kesterite Cu2ZnGeS4 in I-4, -2% uniaxial strain parallel to [110]
functional: DFT-r2SCAN
photon energy at which the absorption coefficient reaches 10 μm⁻¹: 1.842 eV
reflectance (589 nm): 29.83 %
RI at 589 nm: 3.091
k (589 nm): 0.940
RI at 193 nm: 2.778
k (193 nm): 1.452
observed: unstrained Cu2ZnGeS4 (I-4): refractive index 2.65 (at 886 nm, variable-angle spectroscopic ellipsometry)